When chromium(III) oxide chloride (CrOCl) (Pmmn, #59) is calculated with r2SCANh, the bulk modulus B is 37 GPa. In experiments on CrOCl (Pmmn), the bulk modulus is 29 GPa (orthorhombic FeOCl-type layered ambient phase, single crystal, single-crystal x-ray diffraction in diamond anvil cell).
When LuMnO3 (P63cm) is calculated with optB88-vdW, the bulk modulus B is 167 GPa.
When alunite (KAl3S2O14H6) is calculated with rev-vdW-DF2, the bulk modulus B is 65 GPa.
We ran PBE+D3 on V2GeC (P63/mmc) and found that its bulk modulus B is 200 GPa. Experimentally, it has a bulk modulus of 165 GPa (MAX phase).
When wurtzite zinc monoxide (P63mc, #186) is calculated with vdW-DF3-opt2, the bulk modulus B is 138 GPa. Measurements on it find a bulk modulus of 139 GPa (wurtzite, low-temperature limit).
When gillespite I (FeBaSi4O10) is calculated with MS2, the bulk modulus B is 87 GPa. In the lab, it shows a bulk modulus of 62 GPa (gillespite I (tetragonal), single crystal, isothermal, static compression).
We ran AFQMC, under hydrostatic pressure on rock-salt strontium monotelluride (Fm-3m, #225) (after r2SCAN+rVV10 structural relaxation) (remark: in a supercell of 8 atoms, carried to the infinite crystal by the RPA) and found that its bulk modulus B is 38 GPa. Experiment gives it a bulk modulus of 40 GPa (powder, high-pressure X-ray diffraction).
We ran rev-vdW-DF2 on rutile-type iron difluoride and found that its bulk modulus B is 102 GPa. In experiments on FeF2 (P42/mnm), the bulk modulus is 100 GPa.